First-principles data

According to PET-OMat-S (machine-learned potential), Ir3 Pt1 Sn4 (R3) has a G<sub>H</sub> of 37.19 GPa, an E<sub>VRH</sub> of 102.5 GPa, a C<sub>11</sub> of 218.3 GPa, a C<sub>12</sub> of 115.5 GPa, a C<sub>13</sub> of 114.7 GPa and a C<sub>33</sub> of 158.0 GPa.
At the GFN1-xTB (tight binding) level, Mo1 S2 Se2 W1 (Pm) (uniaxial strain ∥ [100]: +4.5%, transverse dimensions constant) shows a strain energy E<sub>s</sub> of 16.96 meV per atom and a uniaxial tensile stress (negative in compression) of 6.334 GPa.
At the DFT-PBE level, ordered Ta<sub>0.5</sub>Nb<sub>0.5</sub>P (P-6m2) (remark: doubtful: it includes the strain energy of another functional's geometry) shows a ΔH<sub>f</sub> of -0.98 eV per atom.
At the MACE-MPA-0 (machine-learned potential) level, chalcopyrite CuBS<sub>2</sub> ((001) in-plane biaxial strain of -0.5%) shows a strain energy E<sub>s</sub> of 0.305 meV per atom and a half-trace of the in-plane stress tensor (compression negative) of -0.688 GPa.
At the DFT-PBEsol level, CuInW2O8 (C2/c) (+1.2% biaxial strain in the (100) plane) shows a mean atomic volume of 11.6 Å³/atom. In experiments on unstrained CuInW2O8 (C2/c), the volume is 11.68 Å³/atom (diffraction).
According to HSEsol, a two-dimensional structure of Bi2 Ge1 Te4 (biaxial in-plane strain ε = +2%) has a calculated band gap of 0.53 eV.
According to rev-vdW-DF2, Mo1 Se1 Te3 W1 (P3m1) ((0001) plane strained biaxially by +2.4%, remaining dimensions unchanged) has a calculated lowest direct band-gap energy E<sub>dir</sub> of 0.458 eV.
At the DFT-PBE level, spinel cadmium aluminate (Fd-3m) shows a calculated band gap of 2.67 eV.
According to HSE06@PBE, a sheet of BiSbSe3 has a calculated band gap of 1.16 eV.
At the MACE-MPA-0 (machine-learned potential) level, O8 Sc1 Ta2 Y1 (P2) shows a ΔH<sub>f</sub> of -3.39 eV per atom.
According to DFT (LDA), 4H-silicon carbide (P6<sub>3</sub>mc) ((0001) plane strained biaxially by +1%, remaining dimensions unchanged) has a strain energy E<sub>s</sub> of 3.899 meV per atom and a half-trace of the in-plane stress tensor (compression negative) of 6.043 GPa.
At the DFT-PBE level, molybdenum shows a mass per unit volume of 10.07 g/cc, an average nearest-neighbor distance ⟨d<sub>NN</sub>⟩ of 2.740 Å, a lattice parameter along the a axis of 3.163 Å and a ⟨d<sub>NN</sub>⟩ (Mo site, 8-fold coordination) of 2.740 Å. Measurements on it find a density of 10.2 g/cm³ (bcc, 298 K) and a = 3.147 Å (bcc, powder, 298 K, filings annealed 1000 C for 3 h).
At the DFT-PBE level, ordered Zr<sub>1.5</sub>Hf<sub>1.5</sub>N<sub>4</sub> (Imm2) (remark: without LO-TO splitting) shows a maximum zone-center phonon frequency (no LO-TO splitting) of 774 1/cm.
According to DFT-PBEsol, WAl (Cmmm) (remark: doubtful) has a mean carrier speed at the Fermi energy of 6.964 10⁵ m/s.
At the DFT-PBEsol level, Al1 Ga2 P3 (P3m1) (+1.2% [1-100] uniaxial strain) shows a mean atomic volume of 20.4 Å³/atom.
According to PBE+U, Be1 Fe5 O8 (F-43m) has a mean atomic volume of 10.2 Å³/atom.
According to optB88-vdW, Ag4 Mg1 Sn1 (F-43m) (remark: doubtful) has a DOS near E<sub>F</sub> (about ±0.2 eV) of 0.187 states/eV per atom.
According to DFT-PBE, Ge2 Pb1 Te3 (P-3m1) ((0001) in-plane biaxial strain of +1%) has a strain component in the direction normal to (0001) of -0.825 %.
At the DFT-PBEsol level, antimony tritelluride (C2/c) shows a lattice parameter along the a axis of 10.98 Å, a lattice parameter b of 7.809 Å, a cell parameter along the c axis of 7.596 Å, a mass per unit volume of 6.699 g/cc, an average nearest-neighbor distance ⟨d<sub>NN</sub>⟩ of 2.894 Å and a lattice angle β of the conventional cell of 107.6 degrees. Experiment gives Sb2Te3 (R-3m) a density of 6.44 g/cm³ (298 K).
At the PBE+D3(BJ) level, S4 Ti1 V1 (P-3m1) ((0001) in-plane biaxial strain of -0.8%) shows a DOS near E<sub>F</sub> (about ±0.2 eV) of 0.433 states/eV per atom, a spin polarization near the Fermi level of 6.38 %, a maximum local spin moment of 0.561 μ_B, a strain energy E<sub>s</sub> of 1.161 meV per atom and a half-trace of the in-plane stress tensor (compression negative) of -1.216 GPa.
At the PET-OMat-S+D3(BJ) (machine-learned potential) level, S5 Se1 Sn3 (P3m1) ((0001) plane strained biaxially by -2.25%, remaining dimensions unchanged) shows a strain energy E<sub>s</sub> of 11.91 meV per atom and a half-trace of the in-plane stress tensor (compression negative) of -3.877 GPa.
At the PET-OMat-S (machine-learned potential) level, C1 Si9 (R3m) (remark: without LO-TO splitting) shows a maximum zone-center phonon frequency (no LO-TO splitting) of 730 1/cm.
At the SCAN level, ordered Zr<sub>0.5</sub>Ti<sub>0.5</sub>N (R-3m) ((0001) in-plane biaxial strain of +1.6%) shows a DOS near E<sub>F</sub> (about ±0.2 eV) of 0.385 states/eV per atom.
At the PW91 level, HfNbCN (P3m1) shows a DOS near E<sub>F</sub> (about ±0.2 eV) of 0.172 states/eV per atom and a mean carrier speed at the Fermi energy of 4.663 10⁵ m/s.